First-principles data

crystal & space group & system & functional & remark & result & measured \\
\hline
Al5InP2As3Sb & Pmm2 & - & DFT (r2SCAN) & - & hole effective mass (harmonic mean over directions) 0.311 mₑ; polycrystalline shear modulus in the Voigt-Reuss-Hill approximation 41.74 GPa; E_Hill 105.2 GPa; ΔE_mix vs. Pmm2 In₆P₂As₃Sb and Pmm2 Al₆P₂As₃Sb 10.61 meV atom⁻¹; VRH Poisson's ratio 0.260; empirical Vickers hardness estimate 6.303 GPa & - \\
CsKSnF₆ & P3m1 & - & DFT-PBEsol & doubtful & hole effective mass (harmonic mean over directions) 8.403 mₑ; transverse acoustic velocity vT in polycrystalline form 1.346 km s⁻¹; ΘD (elastic) 173.5 K & - \\
W2S3Se & Cm & sheet, 1 layer & optB88-vdW & - & hole effective mass (harmonic mean over directions) 0.445 mₑ & - \\
RbKPtTe₂ & Imm2 & - & DFT-PBEsol & doubtful & hole effective mass (harmonic mean over directions) 1.572 mₑ & - \\
CuAgCd₄Ga₂Se₈ & Pm & - & DFT-PBEsol & doubtful: the gap is so narrow that the bands may be inverted & hole effective mass (harmonic mean over directions) 0.117 mₑ & - \\
In5AlAsP5 & R3 & - & DFT-PBEsol & - & hole effective mass (harmonic mean over directions) 0.179 mₑ; ΔE_mix vs. R3 In₅AlAs₆ and R3 In₅AlP₆ 2.915 meV atom⁻¹ & - \\
Li6S2Se & I4/mmm & - & DFT (LDA) & - & hole effective mass (harmonic mean over directions) 0.697 mₑ & - \\
TlNbOF4 & C2 & - & HISS & doubtful & hole effective mass (harmonic mean over directions) 1.615 mₑ & - \\
LaHCl2 & Cmcm & - & r²SCAN+D3(BJ) & doubtful & hole effective mass (harmonic mean over directions) 2.170 mₑ & - \\
CaTa₂O₆ & C2/m & - & r²SCAN+D3(BJ)-ATM & doubtful & hole effective mass (harmonic mean over directions) 1.416 mₑ & - \\
In2TeSe & P2/m & - & r²SCAN+D3(BJ) & - & hole effective mass (harmonic mean over directions) 0.192 mₑ; polycrystalline shear modulus in the Voigt-Reuss-Hill approximation 12.72 GPa; E_Hill 32.31 GPa; ΔE_mix vs. R3̄m InTe and R3̄m InSe 9.59 meV atom⁻¹; VRH Poisson's ratio 0.270 & - \\
Ca2LaTaO6 & C2/m & - & r²SCAN+D3(BJ)-ATM & - & hole effective mass (harmonic mean over directions) 2.255 mₑ & - \\
Bi₂O₂Se & C2/c & - & DFT-PBEsol & - & hole effective mass (harmonic mean over directions) 1.029 mₑ; polycrystalline shear modulus in the Voigt-Reuss-Hill approximation 18.65 GPa; E_Hill 51.03 GPa; VRH Poisson's ratio 0.368; longitudinal sound velocity vl (polycrystalline) 3.134 km s⁻¹ & Bi2O2Se (I4/mmm): hole mass 2.41 m_e (single crystal, longitudinal, ARPES), Young's modulus 59.9 GPa, Poisson's ratio 0.36, longitudinal speed of sound 3541 m/s \\
KRbAsOF5 & Imm2 & - & DFT (r2SCAN) & doubtful & hole effective mass (harmonic mean over directions) 3.462 mₑ & - \\
Ba2MgSeO6 & Fm-3m & - & DFT (r2SCAN) & doubtful & hole effective mass (harmonic mean over directions) 1.414 mₑ & - \\
Hf₃PtS₈ & P2/m & - & rVV10 & - & hole effective mass (harmonic mean over directions) 0.761 mₑ; polycrystalline shear modulus in the Voigt-Reuss-Hill approximation 20.40 GPa; E_Hill 52.01 GPa; VRH Poisson's ratio 0.275 & - \\